Simulation summary

Experiment gives CuGaTe2 (I-42d) a cohesive energy of 3.239 eV per atom (heat of atomization). Experiment gives CuGaTe2 (chalcopyrite, I-42d) a density of 5.99 g/cm³. At the r²SCAN+rVV10 level, tetragonal CuGaTe₂ (No. 115) shows a mass per unit volume of 5.99 g/cm^3 and a cohesive energy (E_coh) of 3.35 eV per atom. Measurements on VO (Fm-3m) find a volume of 8.74 Å³/atom (diffraction). At the HSE06 level, hexagonal VO (No. 194) shows an atomic volume of 9.8 Å³ per atom. At the r²SCAN level, tetragonal CeFe₃Rh₁₂ (No. 139) shows a largest atomic magnetic moment of 3.43 μB, a magnetisation μ_0M of 0.64 T, an unsigned degree of spin polarisation at E_F of 9 % and an energy by which FM order is favored over the best competing order of 11 meV per magnetic atom. When MgCd (Pmma) is measured, the formation enthalpy is -16 kJ/mol for MgCd, or -0.085 eV/atom (B19). According to r²SCANh, orthorhombic MgCd (No. 51) has a formation enthalpy of -0.11 eV per atom. At the r²SCAN level, orthorhombic TlMnCrSe₃ (No. 63) shows an atomic volume of 23.5 Å³ per atom. At the HSEsol level, cubic Cs₂MgHgF₆ (No. 225) shows an atomic volume of 16.2 Å³ per atom. According to HSE06, monoclinic Cs₆PtSeI₂ (No. 11) has a calculated bandgap of 2.47 eV. According to HSE06, cubic LiFeAlH₆ (No. 216) has a calculated direct band gap of 4.17 eV. At the r²SCAN level, ScCo3C (Cmcm) shows a bulk modulus K of 168 GPa. According to HSE06, monoclinic HgCd₂O₃ (No. 12) has a calculated bandgap of 1.23 eV. According to r²SCAN, monoclinic Na₂Cu₂IrO₆ (No. 12) has a largest atomic magnetic moment of 0.85 μB, a magnetisation μ_0M of 0.00 T and an energy by which FM order is favored over the best competing order of -26.7 meV per magnetic atom. Experiment gives RbI (Fm-3m) a volume of 49.47 Å³/atom (diffraction). At the HSE06 level, CsCl-type RbI (Pm-3m) shows an atomic volume of 44.5 Å³ per atom. According to PET-MAD, harmonic (on a structure that the potential relaxed and DFT didn't), rhombohedral KGa₃O₅ (No. 155) has a lowest Γ-point optical phonon frequency from a machine-learned potential (negative if imaginary) of 107 1/cm, an ω_max(Γ) (MLIP, no LO-TO splitting) of 777 1/cm, a lowest vibrational wavenumber among modes that double the unit cell (machine-learned force field, negative when imaginary) of 55 1/cm, a largest imaginary phonon frequency from a machine-learning potential (given as negative, 0 if none) of 0 1/cm, a phonon ω_max (MLIP) of 798 1/cm and a ⟨ω_ph⟩ (ML potential) of 351 1/cm. According to HSE06, tetragonal AgBiW₂O₈ (No. 82) has a calculated direct band gap of 4.00 eV. At the r²SCAN level, tetragonal Li₂MnOSe (No. 139) shows a largest atomic magnetic moment of 3.87 μB, a magnetisation μ_0M of 0.00 T and an energy by which FM order is favored over the best competing order of -115 meV per magnetic atom. According to HSEsol, rhombohedral NaLaSe₂ (No. 166) has an atomic volume of 27.8 Å³ per atom. At the r²SCAN+rVV10 level, CrVO5 (Pnma) shows a G of 35.9 GPa and a tensile modulus of 85.4 GPa. According to HSE06, orthorhombic Cs₂CuSb (No. 63) has a calculated direct band gap of 1.98 eV. At the r²SCAN level, orthorhombic NaUO₃Br (No. 63) (no spin) shows a mass per unit volume of 5.58 g/cm^3 and a cohesive energy (E_coh) of 5.47 eV per atom. According to r²SCAN, CsC2N3 (R3) (no spin) has a bulk modulus K of 51 GPa. At the r²SCAN level, cubic Os₂HfGe (No. 225) shows a net magnetic moment μ of 0.00 μ_B/atom. At the r²SCAN level, cubic NaClO₄ (No. 216) shows a net magnetic moment μ of 0.00 μ_B/atom. At the r²SCAN+rVV10 level, cubic Li₃GaO₃ (No. 221) shows a mass per unit volume of 3.65 g/cm^3 and a cohesive energy (E_coh) of 4.38 eV per atom. According to r²SCAN, CaLu2HfO6 (R3) has a mass per unit volume of 8.25 g/cm^3, an energy relative to the most stable decomposition products of 48 meV per atom and a cohesive energy (E_coh) of 7.12 eV per atom.